DFT results

[DFT (r2SCAN)] KCdFBrCl in Pm: alloy formation enthalpy from the P21/m parent compounds KCdFCl2 and KCdFBr2 = 2.001 meV per atom
[rVV10] orthorhombic SiS2, I(S) center, 1 out of 24: substitutional energy = 1.90 eV
[DFT (r2SCAN)] TaMo5 in P-3m1, (11-20) surface, 4.5 Å film: surface energy = 2.97 J/m^2
[PET-OMat-S (machine-learned potential)] Ir4ScY3 in P4/mmm, #123, (110) face, film thickness 6.9 Å: surface energy = 1.41 J/m^2
[PET-MAD-S 1.6 (machine-learned potential)] Pd3MoHf4 in P4/mmm, #123, V(Hf)⁰ center (8-fold site), pure-element reservoirs, 32-atom supercell: formation enthalpy = 1.27 eV
[PET-OMAD-S (machine-learned potential)] Au4Pd2Ba in I4/mmm, #139, V(Ba)⁰ center, pure-element reservoirs, 28-atom supercell: formation enthalpy = 3.37 eV
[vdW-DF2] NiC4N2H8O4 in C2/m, #12, 2D slab, layer count 1: magnetization M = 0.11 μB per atom
[optB88-vdW] Ca3Pt7Cu2 in C2/m: density of states N(E) averaged over approximately E_F ± 0.4 eV = 0.531 states/eV per atom
[r2SCAN+rVV10] RuLa2LiO6 in C2/m, #12 (remark: not the ground state): largest atomic spin magnetic moment = 2.056 μB [measured: RuLa2LiO6 (P21/c): ordered moment = 2.2 μB (powder, for Ru, neutron diffraction)]
[DFT (r2SCAN)] SnSi13 in Imm2, neutral Sn interstitial, 28-atom cell: max. displacement of host atoms = 1.715 Å
[DFT (r2SCAN)] GaMg5Pt4 in C2/m, #12: calculated band gap = 0.00 eV
[vdW-DF2] Rh5Sc2B2Si in P4/mbm, #127, Sb(Si) center, 1 out of 4: density of states N(E) averaged over approximately E_F ± 0.4 eV = 0.283 states/eV per atom